Simulation summary

At the AM05 level, Li$_2$FeCoO$_4$ (space group P2/m) (remark: doubtful: it includes the strain energy of another functional's geometry) shows an energy of formation of -1.6 eV/atom.

According to GGA-PBEsol, lithium nitride (Li$_3$N) (space group P6/mmm) (+1% biaxial strain in the (0001) plane, other dimensions held) has a mean distance to the nearest neighbour of 2.015 Å, a shortest distance from Li to its first shell of neighbours of 1.925 Å and a longest distance from Li to its first shell of neighbours of 2.105 Å.

At the LDA level, Hf$_2$SSe$_3$ (space group P-3m1) (P-3m1 order with 25% unlike pairs) (remark: doubtful: the gap is so narrow that the bands may be crossed or inverted) shows a calculated band gap of 0.1 eV. As measured, Hf2SSe3 (alloy, P-3m1) has a band gap of 1.35 eV (300 K, optical absorption edge).

According to RPBE, GaAlO3 (space group Pm-3m) has a calculated band gap of 0.0 eV. In experiments on GaAlO3 (alloy, R-3c), the band gap is 6.45 eV (film, XPS energy-loss onset).

At the GGA-PBEsol level, FeCo$_2$Si (space group Fm-3m) (+1% biaxial strain in the (001) plane) (remark: doubtful) shows a density of states within about 0.2 eV of the Fermi level of 0.879 states/eV per atom and a spin polarisation near the Fermi level of -57.21 %.

According to PET-OMat-S (machine-learned potential), antifluorite lithium oxide has a volume of 8 Å³/atom. In the lab, it shows a volume of 8.18 Å³/atom (diffraction).

According to GGA-PBEsol, MnZn (space group Pm-3m) has a density of states within about 0.2 eV of the Fermi level of 0.501 states/eV per atom, a mean Fermi velocity of 3.121 10⁵ m/s, a spin polarisation near the Fermi level of -55.79 %, an elastic constant C12 of 134.8 GPa, an elastic constant C44 of 125.0 GPa and a largest spin moment on one atom of 2.717 μB. In experiments on Mn0.50Zn0.50 (alloy, β1, CsCl type, Pm-3m), the ordered moment is 3.4 μB (for Mn, canted, total Mn moment, neutron diffraction).

At the r²SCAN level, Mg$_2$SnSe$_3$ (space group Immm) (remark: without LO-TO splitting) shows a top optical phonon of 238 cm-1.

At the GGA-PBEsol level, Sc$_2$AlN$_3$ (space group P-3m1) (P-3m1 order with 17% unlike pairs) shows an energy relative to the P-3m1 order with 33% unlike pairs of 2.524 meV/atom.

According to revPBE, tetragonal yttrium dicarbide (space group I4/mmm) has a density of states within about 0.2 eV of the Fermi level of 0.263 states/eV per atom and a mean Fermi velocity of 9.180 10⁵ m/s.

According to GGA-PBE, B2 ZrRu (space group Pm-3m) (at 4 GPa) has a calculated band gap of 0.0 eV.

According to PW91, BeCd$_3$S$_2$Se$_2$ (space group P3m1) (+1% biaxial strain in the (11-20) plane, other dimensions held) has a hole mass (harmonic mean over directions) of 0.368 m_e.

At the PBE+D3(BJ) level, WNbS3Se (space group P3m1) shows a density of states within about 0.2 eV of the Fermi level of 0.451 states/eV per atom.

At the GFN1-xTB (tight binding) level, 6H-silicon carbide (space group P6$_3$mc) (started as P63mc (form 2)) shows a calculated smallest direct gap of 2.961 eV. In the lab, SiC (3C, F-43m) shows a smallest direct gap of 6.0 eV (298 K).

At the MACE-MPA-0 (machine-learned potential) level, GeBiInSe4 (space group I-4m2) shows an energy of formation of -0.3 eV/atom.

At the LDA level, InB$_2$N$_2$P (space group Imm2) (remark: doubtful: it includes the strain energy of another functional's geometry) shows an energy of formation of -0.6 eV/atom.

According to LAK, purple plague (AuAl$_2$) (-0.5% uniaxial strain along [111]) has a volume of 18 Å³/atom. Experimentally, unstrained AuAl2 (Fm-3m) has a volume of 18.00 Å³/atom (diffraction).

According to GGA-PBEsol, tetragonal CsAuCl$_3$ perovskite (space group I4/mmm) has a lowest optical phonon at the zone centre (negative if imaginary) of 37.61 cm⁻¹.

According to WC, VW$_2$MoSi$_8$ (space group P2/m) has a density of states within about 0.4 eV of the Fermi level of 0.251 states/eV per atom.

According to GGA-PBEsol, a sheet of SnPtSe4 (+1.5% biaxial strain in its plane) has an ionization energy of 5.6 eV.

According to HSE06@PBE, sodium bismuth sulfide (NaBiS$_2$) (space group I4$_1$/amd) (+1% biaxial strain in the (001) plane) has a calculated smallest direct gap of 1.337 eV. In the lab, NaBiS2 (alloy, Fm-3m) shows a band gap of 1.4 eV (nanostructure, optical absorption).

According to MS2, HfZr (space group P-6m2) has a volume of 22 Å³/atom.

At the r²SCAN level, In6PAs5 (space group Cm) (-4.5% biaxial strain in the (100) plane) shows an energy relative to the unstrained cell of 31.83 meV/atom and a mean in-plane stress, positive in tension of -4.242 GPa.

According to PET-MAD-S 1.6 (machine-learned potential), Ga$_2$AlAs$_3$ (space group P3m1) (+1.2% biaxial strain in the (0001) plane) has a volume of 23 Å³/atom.

According to GGA-PBE, PbGe$_7$ (space group P3m1) (-1% uniaxial strain along [0001]) has a density of states within about 0.2 eV of the Fermi level of 0.134 states/eV per atom, an energy relative to the unstrained cell of 0.981 meV/atom and a uniaxial stress, positive in tension of -1.066 GPa.

According to GGA-PBEsol, HfZrCrN$_3$ (space group P3m1) (+1.5% uniaxial strain along [1-100], other dimensions held) has a net moment of 0.0 μB/atom.

At the GGA-PBEsol level, Li$_2$NbBiO$_6$ (space group R3) shows a volume of 12 Å³/atom.

According to GGA-PBEsol, NiZnTi$_2$O$_6$ (space group R3) (remark: doubtful) has a hole mass (harmonic mean over directions) of 2.194 m_e.

At the PBE+D3(BJ) level, Be$_3$CS (space group P3m1) (remark: without LO-TO splitting) shows a top optical phonon of 745 cm-1.

According to LDA, TaNbN2 (space group Pmm2) (Pmm2 order with 33% unlike pairs) has a volume of 10 Å³/atom.

According to PET-MAD-S 1.6 (machine-learned potential), BaSrTi2O6 (space group Imm2) (+2.4% uniaxial strain along [100]) has an energy relative to the unstrained cell of 4.633 meV/atom and a uniaxial stress, positive in tension of 4.798 GPa.

At the GGA-PBE level, a 2D form of titanium nitride bromide (TiNBr) shows a lattice constant a of 3.378 Å, a lattice constant b of 3.954 Å, a mean distance to the nearest neighbour of 2.216 Å and a height between the outermost atoms of 5.508 Å.